| Crystal | Space group | System | experiment | Theory | Remark | Result |
|---|---|---|---|---|---|---|
| MgCdSn4O6 | Cm, monoclinic | - | - | HSE06+D3(BJ) | - | calculated largest eigenvalue gap in the neighborhood of the Fermi level 2.009 eV; calculated energy of the lowest unoccupied state relative to the highest occupied state 2.009 eV |
| Be2Ge2PAs3 | C2, monoclinic | In_Ge, 8.33% In | - | r²SCAN+D3(BJ)-ATM | - | calculated largest eigenvalue gap in the neighborhood of the Fermi level 0.908 eV; calculated energy of the lowest unoccupied state relative to the highest occupied state 0.000 eV |
| orthorhombic MnGeN2 | - | Sb_Ge, 1 in 8 | undoped MnGeN2 (Pna21): band gap 2.5 eV (powder, diffuse reflectance) | HSE | doubtful: the run may have ended in a false, metastable or unconverged electronic or spin state | calculated largest eigenvalue gap in the neighborhood of the Fermi level 1.282 eV; calculated energy of the lowest unoccupied state relative to the highest occupied state 0.375 eV |
| NiS6F2 | C2/m, monoclinic | Co_Ni, 1 in 4 | - | rVV10 | not the ground state | calculated largest eigenvalue gap in the neighborhood of the Fermi level 0.244 eV; calculated energy of the lowest unoccupied state relative to the highest occupied state 0.244 eV |
| ScIn2AlO6 | C2/m | Lu substituting for Sc, 1 in 4 | - | GGA-PBEsol | - | calculated largest eigenvalue gap in the neighborhood of the Fermi level 1.480 eV; calculated energy of the lowest unoccupied state relative to the highest occupied state 1.480 eV |
| Cs2GeSe3 | C2/m, monoclinic | V_Se× (site 3 of 3), 36-atom cell | - | DD-r²SCANH | - | calculated largest eigenvalue gap in the neighborhood of the Fermi level 3.188 eV; calculated energy of the lowest unoccupied state relative to the highest occupied state 3.188 eV |
| ZrTeSe4 | P2/m | - | - | DD-PBE0 | - | calculated largest eigenvalue gap in the neighborhood of the Fermi level 0.958 eV; calculated energy of the lowest unoccupied state relative to the highest occupied state 0.958 eV |
| Al4TiGeO10 | Amm2 | neutral Al vacancy (site 2 of 2), 48-atom cell | - | DD-r²SCANH | - | calculated largest eigenvalue gap in the neighborhood of the Fermi level 3.872 eV; calculated energy of the lowest unoccupied state relative to the highest occupied state 3.872 eV; net μ_spin per cell 3 μB; maximum local spin moment 0.798 μB |